Simulation summary

BiSbO4 in P21/c, -1.5% biaxial strain in the (001) plane by PBE+D3(BJ) → hole effective mass (harmonic mean over directions) 1.107 m₀
ordered Hf0.25Zr0.75O2 in P-4m2, no. 115, biaxial ε_∥ = -1.5%, (001) plane by DFT (PBE) → a 3.560 angstrom, unit-cell parameter c 10.61 angstrom, mass density 7.166 g/cm³, average distance from each atom to its closest neighbor 2.061 angstrom, shortest bond length from Hf to its first coordination sphere 2.053 angstrom, longest Hf–X distance (X = first-shell neighbor) 2.053 angstrom
NiFe in R-3m, -1% uniaxial strain along [11-20] by DFT (PBE) → D(E) averaged from about 0.2 eV below to about 0.2 eV above E_F 0.905 states/eV per atom, average v_F 3.449 10⁵ m/s, spin polarization near the Fermi level -43.85 %, maximum site-projected spin moment 2.398 Bohr magnetons [experimental value: unstrained NiFe (alloy, Fm-3m): ordered moment 2.6 μB (for Fe, neutron diffuse scattering)]
ZrCoBi in F-43m by HSE06 hybrid DFT → theoretical E_g 1.30 eV
Pb3HfNb2O9 in Cmmm, -1.2% biaxial strain in the (001) plane by DFT (PBE) → D(E) averaged from about 0.4 eV below to about 0.4 eV above E_F 0.303 states/eV per atom, avg. in-plane stress (+ = tension) -4.336 GPa
zinc telluride ZnTe in F-43m, no. 216, biaxial ε_∥ = -0.5%, (001) plane by DFT (PBEsol) → average volume per atom 27.6 Å3/atom [experimental value: unstrained ZnTe (F-43m): volume 28.08 Å³/atom (diffraction)]
AlB2-type VB2 in P6/mmm, no. 191 by DFT (PBEsol) → E_form -0.80 eV atom⁻¹ [experimental value: formation enthalpy -203.9 kJ/mol (hexagonal)]
Y2Se2HI in Pmm2 by DFT (PBEsol) (remark: doubtful: the gap is so narrow that the bands may be crossed or inverted) → theoretical minimum direct band gap 0.315 eV
rubidium lithium lead selenide RbLi2PbSe4 in I4mm, no. 107 by PET-OMat-S (machine-learned potential) → average volume per atom 25.2 Å3/atom
CaGa6 intermetallic in Pm-3m, no. 221 by MACE-MPA-0 (machine-learned potential) → E_form 0.16 eV atom⁻¹
BaSrZrSnO6 in P42/mmc, no. 131 by rigid-ion Morse (force field) → average volume per atom 14.2 Å3/atom
tin platinum sulfide SnPtS4 in C2/m, no. 12, biaxial ε_∥ = -1.5%, (001) plane by DFT-LDA (remark: doubtful) → hole effective mass (harmonic mean over directions) 0.540 m₀
barium silver vanadium oxide Ba3AgVO6 in R-3c, no. 167 by PBE+U → E_form -2.55 eV atom⁻¹
ordered Cd0.5Zn0.5S0.75Se0.25 in P3m1, no. 156 by GLLB-SC → electron effective mass 0.16 m₀
Au3Ag intermetallic in Pmmn, no. 59 by PET-MAD-S 1.6 (machine-learned potential) → average volume per atom 17.8 Å3/atom
ordered Ga1.5In0.5O3 in Cm, no. 8 by HSE06 hybrid DFT → theoretical E_g 3.45 eV [experimental value: Ga1.5In0.5O3 (alloy, monoclinic beta-Ga2O3 type (dominant), C2/m): band gap 4.55 eV (film)]
nickel zinc selenide NiZnSe2 in R-3m, no. 166, biaxial ε_∥ = -2.4%, (0001) plane by DFT (PBE) → D(E) averaged from about 0.2 eV below to about 0.2 eV above E_F 0.576 states/eV per atom, average v_F 5.192 10⁵ m/s, energy difference ΔE with respect to the unstrained lattice 8.346 meV per atom, avg. in-plane stress (+ = tension) -3.332 GPa
Ba2TiSnO6 in P4/mmm by PBEsol+U → electron effective mass 0.31 m₀
LaLuCO in R3m, no. 160, uniaxial [0001] strain of +1.5% by SevenNet-0 (machine-learned potential) → softest optical mode frequency at q = 0 (negative if unstable) 76.43 cm⁻¹
ordered NbS1.5Se0.5, two-dimensional (2D) nanosheet by DFT-LDA → average distance from each atom to its closest neighbor 2.465 angstrom, thickness between the outermost atoms 3.266 angstrom, a 3.312 angstrom, unit-cell edge length b 5.738 angstrom, mean distance between the niobium site and the 6 closest atoms 2.480 angstrom
ordered W0.25Mo0.75S2 in P-6m2, no. 187, biaxial ε_∥ = +2%, (0001) plane by PBE+D3(BJ) → electron effective mass 0.62 m₀
cobalt fluoride CoF2 in P42/mnm, no. 136, biaxial ε_∥ = -1.5%, (001) plane by DFT (PBEsol) (remark: doubtful) → theoretical E_g 0.18 eV
ordered Hf0.25Ti0.75Si in Pm, no. 6, +3% biaxial strain in (001), no Poisson relaxation by r2SCAN meta-GGA → average distance from each atom to its closest neighbor 2.557 angstrom, shortest bond length from Ti to its first coordination sphere 2.613 angstrom, longest Ti–X distance (X = first-shell neighbor) 2.850 angstrom
chromium manganese oxide CrMn3O8 in C2/m, no. 12, uniaxial [001] strain of +0.8% by DFT (PBE) → magnetic moment 0.09 μB/atom
bcc Fe in Im-3m, no. 229 by rVV10 → D(E) averaged from about 0.2 eV below to about 0.2 eV above E_F 0.999 states/eV per atom, average v_F 3.949 10⁵ m/s, spin polarization near the Fermi level 45.83 %, maximum site-projected spin moment 2.122 Bohr magnetons [experimental value: ordered moment 2.18 μB (for Fe, spin moment, 3d plus 4s, neutron diffraction)]
ZnMnTe2 in R3m by DFT (PBE) (remark: not the ground state) → average volume per atom 30.8 Å3/atom
HfSnSi2O8 in P2, no. 3 by r2SCAN meta-GGA → electron effective mass 0.49 m₀
Ti3NiSi4 in Pm, -0.75% uniaxial strain along [001] by DFT (PBE) → a 4.973 angstrom, unit-cell edge length b 3.852 angstrom, unit-cell parameter c 6.064 angstrom, mass density 4.599 g/cm³, average distance from each atom to its closest neighbor 2.442 angstrom, shortest bond length from Ti to its first coordination sphere 2.500 angstrom
ScPSe2Te2 in P-6m2, no. 187 by LDA (VWN) → D(E) averaged from about 0.2 eV below to about 0.2 eV above E_F 0.660 states/eV per atom
calcium cadmium oxide Ca3CdO4 in Cmmm, no. 65, uniaxial [100] strain of -1% by DFT (PBEsol) → average volume per atom 13.4 Å3/atom
Mg4PdZn intermetallic in C2/m, no. 12 by DFT (PBE) → D(E) averaged from about 0.2 eV below to about 0.2 eV above E_F 0.281 states/eV per atom
hafnium nickel germanide HfNiGe2 in Pmn21, no. 31, uniaxial [001] strain of -1.2% by DFT (PBEsol) → D(E) averaged from about 0.2 eV below to about 0.2 eV above E_F 0.377 states/eV per atom, energy difference ΔE with respect to the unstrained lattice 1.595 meV per atom, applied uniaxial stress (σ > 0 for tension) -2.393 GPa